Computed values

With PBE+D3(BJ), we obtain for GaAl$_{2}$As$_{3}$ (100) (Imm2) (8.1 Å thick layer) an electron affinity (EA) of 4.09 eV. With GGA-PBE, we obtain for Sb replacing Pb in PbSi$_{5}$ (P3m1) (substituted fraction x = 1/4) a density of electronic states g(E) within roughly 0.4 eV on either side of the Fermi level of 0.178 states/eV per atom. With MACE-MPA-0 (machine-learned potential), we obtain for neutral antisite Si on the Sn sublattice (next to 1 Ge and 3 Si) in SnGeSi (P3m1) (36 atoms per supercell, pure elements as reference) an E$_{f}$ of -0.22 eV. With r²SCAN, we obtain for the (110) surface of zinc-blende ZnS (F-43m) (3.8 Å film) a nearest-neighbor distance averaged over all atoms of 2.245 Å, a height difference between the highest and lowest nuclei in the film of 2.187 Å and a shortest interatomic distance d$_{min}$ of 2.245 Å. With revPBE+D3(BJ), we obtain for a 2D sheet of ordered InSe$_{0.5}$S$_{0.5}$ (Cm) (1L nanosheet) (remark: doubtful) an electron affinity (EA) of 4.08 eV. Calculations on a sheet of BiSbSeTe2 (R3m) (1 layer) with HSE06@PBE (remark: doubtful) yield an ionization potential of 5.26 eV. Calculations on Sn2Si3Ge11 (Pm) with GGA-PBEsol yield a mean atomic volume of 23.6 Å^3/atom. In experiments on In6S7 (P21/m), the band gap is 0.64 eV (single crystal, electrical conductivity and Hall coefficient against temperature). With HSE, we obtain for In$_{6}$S$_{7}$ (hexaindium heptasulfide) (P2$_{1}$/m) a theoretical E$_{g}$ of 0.60 eV.